Simulation summary

Calculations on hexagonal WTa2N3 [P-62m] with DFT-r2SCAN yield a density of states within about 0.2 eV of the Fermi level of 0.446 states/eV per atom, a shear modulus (Hill average) of 149.4 GPa, a Young's modulus (Hill average) of 390.2 GPa, an elastic constant C11 of 502.2 GPa, an elastic constant C12 of 266.2 GPa and an elastic constant C13 of 210.1 GPa. Calculations on tetragonal RuMoCu2 [P4/mmm] with PBEsol+SOC yield a density of states within about 0.2 eV of the Fermi level of 0.717 states/eV per atom and a mean Fermi velocity of 3.528 10⁵ m/s. With DFT-PBE, we obtain for molybdenum (+3% strain along the [111] axis, no transverse cell relaxation) a density of states within about 0.2 eV of the Fermi level of 0.626 states/eV per atom, a mean Fermi velocity of 7.906 10⁵ m/s, a Drude plasma energy (mean over directions) of 8.511 eV, a Drude plasma energy (in the basal plane) of 8.488 eV, a Drude plasma energy (along c) of 8.559 eV and a resistivity times mean free path, ρλ (mean over directions) of 6.109 10⁻¹⁶ Ω m². Measurements on Mo (Im-3m) find a product of resistivity and mean free path of 7.7 10⁻¹⁶ Ω m² (film, 295 K, by Fuchs' model, Fuchs-Sondheimer fit of resistivity against thickness). Measurements on unstrained Mo (Im-3m) find a plasma energy of 7.2 eV (295 K, Drude fit), a plasma energy of 7.5 eV and a plasma energy of 7.46 eV (by Drude fit to optical constants). Calculations on cubic ordered Ta0.75Nb0.25C [Pm-3m] with DFT-PBEsol (remark: doubtful) yield a density of states within about 0.2 eV of the Fermi level of 0.315 states/eV per atom. Calculations on BP [P-6m2] with DFT-r2SCAN yield a density of states within about 0.2 eV of the Fermi level of 0.281 states/eV per atom, a mean Fermi velocity of 15.23 10⁵ m/s and an energy relative to the zinc blende structure of 1482 meV/atom. With DFT-r2SCAN, we obtain for tetragonal IrLaSi3 [I4mm] a density of states within about 0.2 eV of the Fermi level of 0.304 states/eV per atom. With DFT-PBEsol, we obtain for orthorhombic ordered Nb0.5Ta0.5Mo [Cmmm] a density of states within about 0.2 eV of the Fermi level of 0.644 states/eV per atom, a shear modulus (Hill average) of 80.79 GPa, a Young's modulus (Hill average) of 217.6 GPa, a Drude plasma energy (mean over directions) of 7.727 eV, a resistivity times mean free path, ρλ (mean over directions) of 6.928 10⁻¹⁶ Ω m² and a Poisson's ratio (Hill average) of 0.347. Calculations on B2 ruthenium aluminide [Pm-3m] (at 12 gigapascals) with DFT-PBEsol yield a density of states within about 0.2 eV of the Fermi level of 0.721 states/eV per atom, a mean Fermi velocity of 6.021 10⁵ m/s, a shear modulus (Hill average) of 135.9 GPa, a Young's modulus (Hill average) of 349.5 GPa, an elastic constant C11 of 411.8 GPa and an elastic constant C12 of 201.7 GPa. As measured, RuAl (Pm-3m) at ambient pressure has a shear modulus of 106 GPa (polycrystal, experimental column of Table 8) and a Young's modulus of 267 GPa. With DFT-PBE, we obtain for HfIr3 [Pm-3m] (+2.4% biaxial strain in the (001) plane, other dimensions held) a density of states within about 0.2 eV of the Fermi level of 0.726 states/eV per atom and a mean Fermi velocity of 4.794 10⁵ m/s. Calculations on tetragonal yttrium nickel borocarbide [I4/mmm] (-3% biaxial strain parallel to (001)) with DFT-r2SCAN yield a density of states within about 0.2 eV of the Fermi level of 0.459 states/eV per atom, a Drude plasma energy (mean over directions) of 4.891 eV, a Drude plasma energy (in the basal plane) of 4.875 eV, a Drude plasma energy (along c) of 4.922 eV, a resistivity times mean free path, ρλ (mean over directions) of 9.404 10⁻¹⁶ Ω m² and a resistivity times mean free path, ρλ (in the basal plane) of 9.736 10⁻¹⁶ Ω m². Experiment gives unstrained YNi2B2C (I4/mmm) a plasma energy of 4.25 eV (reflectance and EELS) and a plasma energy of 4.25 eV (by reflectance and electron energy loss). Calculations on rhombohedral diyttrium carbide [R-3m] (uniaxial strain ε = -3% along [0001]) with DFT-PBEsol yield a density of states within about 0.2 eV of the Fermi level of 0.972 states/eV per atom, a mean Fermi velocity of 2.137 10⁵ m/s, a Drude plasma energy (mean over directions) of 2.521 eV, a Drude plasma energy (in the basal plane) of 2.807 eV, a Drude plasma energy (along c) of 1.817 eV and a resistivity times mean free path, ρλ (mean over directions) of 17.75 10⁻¹⁶ Ω m². Calculations on trigonal AlAg [P-3m1] with DFT-r2SCAN (remark: doubtful) yield a density of states within about 0.2 eV of the Fermi level of 0.232 states/eV per atom. Calculations on cubic AuY [Pm-3m] (with the lattice vectors of LuAu) with DFT-PBE yield a density of states within about 0.2 eV of the Fermi level of 0.625 states/eV per atom and a mean Fermi velocity of 6.059 10⁵ m/s. With DFT-PBEsol, we obtain for cubic Laves phase Pd2Ca a density of states within about 0.2 eV of the Fermi level of 0.570 states/eV per atom, a Drude plasma energy (mean over directions) of 4.070 eV and a resistivity times mean free path, ρλ (mean over directions) of 13.19 10⁻¹⁶ Ω m². Calculations on cubic Zn2Nb [Fd-3m] (with the lattice vectors of ZrZn2) with DFT-PBEsol yield a density of states within about 0.2 eV of the Fermi level of 0.463 states/eV per atom, a Drude plasma energy (mean over directions) of 3.521 eV and a resistivity times mean free path, ρλ (mean over directions) of 17.26 10⁻¹⁶ Ω m². With DFT-r2SCAN, we obtain for γ-CuTi (-3.6% biaxial strain parallel to (110), zero out-of-plane strain) a density of states within about 0.2 eV of the Fermi level of 0.525 states/eV per atom, a mean Fermi velocity of 4.241 10⁵ m/s, an energy relative to the unstrained cell of 43.62 meV/atom and a mean in-plane stress, positive in tension of -15.10 GPa.